Crystal, Symmetry, Case, Method, Remark, Result, experiment
Ti₂CSi MAX phase, -, -, r2SCAN meta-GGA, doubtful, mean density of states in a window of roughly ±0.2 eV centred on EF 0.363 states/eV per atom, -
C14H4S12, P-1, -3% biaxial strain in the (001) plane, DD-r²SCANH, -, calculated VBM–CBM gap 2.52 eV, -
B1 CaO, -, -2.4% biaxial strain in the (110) plane, GGA-PBEsol, -, calculated lowest direct bandgap 3.763 eV, "unstrained CaO (NaCl structure, Fm-3m): smallest direct gap 6.88 eV (2 K, at X)"
Hf₄GaO₈, F-43m, -1.5% biaxial strain in the (001) plane, HSE06 hybrid DFT, -, calculated VBM–CBM gap 0.00 eV, -
MgCdCu₂Te₄, I-4m2, -, r2SCAN meta-GGA, -, mass density 6.692 g/cm3; mean nearest-neighbour (NN) spacing 2.737 angstrom; a-axis length 5.791 angstrom; cell parameter along the c axis 11.46 angstrom; average Cu-site bond length (6 nearest neighbors) 2.828 angstrom, -
AuCu2GeTe4, Fmm2, -, r2SCAN meta-GGA, -, a-axis length 8.582 angstrom; lattice constant b 8.584 angstrom; cell parameter along the c axis 11.90 angstrom; mass density 6.872 g/cm3; mean nearest-neighbour (NN) spacing 2.582 angstrom, -
Ca₂GeS₄, P2₁/m, -1.2% uniaxial strain along [001], GGA-PBEsol, -, calculated lowest direct bandgap 2.019 eV, -
Mn3Co4, I4mm, -, PET-OMat-S (machine-learned potential), -, average volume per atom 11.4 Å^3/atom, -
N, Immm, at 1.5 GPa, r²SCAN+D3(BJ), -, calculated VBM–CBM gap 7.16 eV, "N2 (Pa-3): optical gap 8.5 eV (film, 6 K, VUV absorption)"
D019 WCo₃, -, -1.2% biaxial strain in the (0001) plane, r2SCAN meta-GGA, doubtful, E_strained − E_unstrained 6.685 meV per atom; mean in-plane normal stress in the tension-positive convention -8.201 GPa, -
FeCoCl3I, P1, -, r2SCAN meta-GGA, -, total magnetic moment per atom 1.17 Bohr magnetons per atom, -
zinc-blende MgSe, F-43m, +1.5% biaxial strain in the (001) plane, HSE06 hybrid DFT, -, calculated VBM–CBM gap 3.53 eV, "unstrained MgSe (zinc blende, F-43m): band gap 4.05 eV (300 K)"
Sc3Au2Ag, P4/mmm, -, vdW-DF-cx, -, mean density of states in a window of roughly ±0.2 eV centred on EF 0.777 states/eV per atom, -
HfTi₃Ge₂, P-3m1, -, SevenNet-l3i5 (machine-learned potential), -, formation energy per atom -0.52 eV per atom, -
KZrCl₃, P6₃/mmc, -, PET-OMat-S (machine-learned potential), -, second-order elastic constant C11 26.68 GPa; second-order elastic constant C12 14.45 GPa; second-order elastic constant C13 13.50 GPa; second-order elastic constant C33 59.28 GPa; second-order elastic constant C44 -0.62 GPa, -
MgHgSi₂As₄, Aem2, -, GGA-PBEsol, -, total-energy difference E − E(ordered I-4) 36.78 meV per atom, -